DFT results

Crystal; Symmetry; Case; Method; Result; lab value
TiGe; P2_13; -; MACE-MPA-0 (machine-learned potential); E_f -0.50 eV per atom; -
C2HgN2Se2; C2/m; -; r²SCAN+D3(BJ); conduction-band effective mass 0.71 mₑ; -
fcc Ar; -; -; HSE06+D3; "elastic stiffness constant C44 1.53 GPa; Poisson's ratio (Voigt–Reuss–Hill average) 0.117"; C44 1.12 GPa (solid, single crystal, 82.3 K, Brillouin scattering), Poisson's ratio 0.261 (solid, 76.8 K, Hill average of single-crystal elastic constants)
SrCuTeF; P4/nmm; -; DFT-PBEsol; E_f -1.93 eV per atom; -
Cu5Ag; P-3m1; -; DFT (r2SCAN); cell volume per atom 12.6 Å^3/atom; -
YTiZrIr2; I-4m2; -; HSE03; calculated E_gap 0.00 eV; -
VCr3MgTe8; R3m; -; DFT (r2SCAN); cell volume per atom 27.9 Å^3/atom; -
C12H14Cl2N2O8; P-1; 4.5 GPa; r²SCAN+D3(BJ); cell volume per atom 8.3 Å^3/atom; C12H14Cl2N2O8 (P-1) at ambient pressure: volume 10.17 Å³/atom (120 K, diffraction)
C4H9PO4Se; Pc; -; G0W0+BSE; "binding energy of the first direct exciton 2.440 eV; refractive index at λ = 589 nm from the Bethe–Salpeter equation 1.668"; -
C13H6F3I2N; P2_12_12_1; 2 GPa; DFT (LDA); reciprocal of the direction-averaged inverse hole effective mass 1.307 mₑ; -
CdK2Rb2P2; R-3m; -; PBEsol+D3; E_f -0.39 eV per atom; -
1T-ZrSe2; P-3m1; at 0.5 GPa; HSE06+D3(BJ); "calculated direct band gap 1.526 eV; Voigt–Reuss–Hill shear modulus 34.36 GPa; Young's modulus (Voigt–Reuss–Hill average) 82.82 GPa; elastic stiffness constant C11 130.8 GPa; elastic stiffness constant C12 26.01 GPa; elastic stiffness constant C13 14.85 GPa"; ZrSe2 (P-3m1) at ambient pressure: smallest direct gap 1.61 eV
Au2GeSe3; Cm; -; DFT-PBEsol; cell volume per atom 24.0 Å^3/atom; -
Ag3Cu3Ga2; Pmmm; -; PET-OMat-S (machine-learned potential); cell volume per atom 15.1 Å^3/atom; -
WZrGe; P4/nmm; -; PET-OMat-S (machine-learned potential); E_f -0.44 eV per atom; -
IrAg2I6; R-3; -; r²SCAN+D3(BJ); "elastic stiffness constant C33 22.53 GPa; elastic stiffness constant C44 4.76 GPa; Poisson's ratio (Voigt–Reuss–Hill average) 0.348"; -